Compound; Space group; Case; Method; Result; measured
Cs4RbAuO2Se; No. 123; -; r²SCAN; "lattice constant a 5.924 Å; lattice constant c 9.410 Å; density 4.652 g/cm³; mean distance to the nearest neighbour 2.716 Å"; -
CaPbTl2Se2Br2; No. 160; -; r2SCAN+rVV10; "lattice constant a 4.286 Å; lattice constant c 47.85 Å; density 6.372 g/cm³; mean distance to the nearest neighbour 3.024 Å; shortest distance from Pb to its first shell of neighbours 2.992 Å; longest distance from Pb to its first shell of neighbours 3.131 Å"; -
Pt7Cu; No. 225; +2% uniaxial strain along [111]; r²SCAN; "lattice constant a 7.832 Å; density 19.77 g/cm³; mean distance to the nearest neighbour 2.745 Å; shortest distance from Pt to its first shell of neighbours 2.745 Å; longest distance from Pt to its first shell of neighbours 2.793 Å; mean transverse strain -0.627 %"; "unstrained Pt7Cu (Fm-3m): a = 7.789 Å (diffraction); unstrained Pt7Cu (kitagohaite, Ca7Ge type, Fm-3m): density 19.958 g/cm³ (calculated from X-ray cell)"
CsRbH2; No. 123; -1.2% biaxial strain in the (110) plane; GGA-PBEsol; "lattice constant a 3.621 Å; lattice constant c 7.187 Å; density 3.885 g/cm³; mean distance to the nearest neighbour 3.090 Å; shortest distance from Cs to its first shell of neighbours 3.148 Å; longest distance from Cs to its first shell of neighbours 3.186 Å"; -